DFT results

1. geikielite (magnesium metatitanate) [R-3]: revPBE+D3 elastic constant C33 263 GPa, elastic constant C44 82.3 GPa, elastic constant C66 92.3 GPa
2. Ti2GaN MAX phase: BEEF-vdW elastic constant C33 276 GPa, elastic constant C44 120 GPa, elastic constant C66 110 GPa
3. zinc-blende GaAs [F-43m]: HSE06+D3 elastic constant C33 125 GPa, elastic constant C44 64.2 GPa, elastic constant C66 64.2 GPa [observed: C44 = 59.44 GPa (zincblende, single crystal, 298 K, adiabatic)]
4. barium magnesium tetrafluoride [Cmc2_1]: r²SCAN+D3 elastic constant C33 103 GPa, elastic constant C44 25.6 GPa, elastic constant C66 33.9 GPa
5. cubic trivanadium silicide: revPBE elastic constant C33 236 GPa, elastic constant C44 65.4 GPa, elastic constant C66 65.4 GPa [observed: C44 = 81 GPa (300 K)]
6. alpha-tin(II) selenide [Pnma]: PBE+D3 elastic constant C33 44.1 GPa, elastic constant C44 43.7 GPa, elastic constant C66 17.3 GPa
7. C [Fd-3m]: revPBE+D3 elastic constant C33 1069 GPa, elastic constant C44 580 GPa, elastic constant C66 580 GPa [observed: C44 = 576 GPa (cubic, single crystal)]
8. molybdenum [Im-3m]: MS2 elastic constant C33 501 GPa, elastic constant C44 112 GPa, elastic constant C66 112 GPa [observed: C44 = 109.2 GPa (bcc, 298 K)]
9. thorianite (thorium oxide): AM05 elastic constant C33 367 GPa, elastic constant C44 77.3 GPa, elastic constant C66 77.3 GPa [observed: C44 = 79.7 GPa (cubic, single crystal, 298 K)]
10. lithium metagermanate [Cmc2_1]: rVV10 elastic constant C33 135 GPa, elastic constant C44 48.6 GPa, elastic constant C66 35.9 GPa
11. B6O [R-3m]: RPBE elastic constant C33 446 GPa, elastic constant C44 176 GPa, elastic constant C66 225 GPa
12. body-centered cubic wolfram: r²SCAN+rVV10 elastic constant C33 568 GPa, elastic constant C44 158 GPa, elastic constant C66 158 GPa [observed: C44 = 151 GPa (bcc, single crystal, 298 K)]
13. hcp dysprosium [P6_3/mmc]: revPBE+D3 elastic constant C33 89.8 GPa, elastic constant C44 25.6 GPa, elastic constant C66 26.8 GPa [observed: C33 = 78.7 GPa (hcp, single crystal, 298 K), C44 = 24.3 GPa (single crystal), C66 = 26.4 GPa (hexagonal, single crystal, 4.2 K)]
14. rock-salt MgS [Fm-3m]: PBE elastic constant C33 139 GPa, elastic constant C44 54.0 GPa, elastic constant C66 54.0 GPa
15. hcp ruthenium metal: optB86b-vdW elastic constant C33 674 GPa, elastic constant C44 195 GPa, elastic constant C66 201 GPa [observed: C33 = 624.2 GPa (hcp, single crystal, 298 K, adiabatic), C44 = 181 GPa (hcp, 300 K), C66 = 191.3 GPa (hcp, single crystal, 173 K)]
16. NbSe3 [P21/m]: PBEsol elastic constant C33 98.3 GPa, elastic constant C44 33.2 GPa, elastic constant C66 12.7 GPa
17. MgCu2-type lanthanum dialuminide: r²SCANh elastic constant C33 152 GPa, elastic constant C44 43.2 GPa, elastic constant C66 43.2 GPa
18. wurtzite aluminium nitride: PBE+D3 elastic constant C33 357 GPa, elastic constant C44 113 GPa, elastic constant C66 123 GPa [observed: C33 = 395 GPa (wurtzite), C44 = 120 GPa (wurtzite, 300 K), C66 = 131 GPa (single crystal, ultrasonic pulse-echo)]
19. sursassite (Mn2Al3Si3O11(OH)3): AM05 elastic constant C33 263 GPa, elastic constant C44 56.3 GPa, elastic constant C66 86.2 GPa
20. scandium trifluoride [Pm-3m]: r²SCAN0 elastic constant C33 269 GPa, elastic constant C44 19.4 GPa, elastic constant C66 19.4 GPa
21. hexagonal close-packed terbium metal: PBE elastic constant C33 80.4 GPa, elastic constant C44 22.6 GPa, elastic constant C66 23.6 GPa [observed: C33 = 74.4 GPa (single crystal), C44 = 21.8 GPa (hexagonal, single crystal, 298 K)]
22. zinc blende aluminium arsenide [F-43m]: PBEsol elastic constant C33 108 GPa, elastic constant C44 51.5 GPa, elastic constant C66 51.5 GPa [observed: C44 = 57.2 GPa (zinc blende, 300 K)]
23. scandium orthoaluminate perovskite: vdW-DF3-opt2 elastic constant C33 389 GPa, elastic constant C44 119 GPa, elastic constant C66 158 GPa
24. DyVO4 [I41/amd]: HSEsol elastic constant C33 353 GPa, elastic constant C44 51.6 GPa, elastic constant C66 18.3 GPa [observed: C66 = 15 GPa (tetragonal I4_1/amd, 298 K, Brillouin scattering)]